La3B2N5 (P21/c): calculated and measured properties

Volume: experiment: 13.70 Å³/atom (diffraction) | calculated: DFT-r2SCAN 13.71 Å³/atom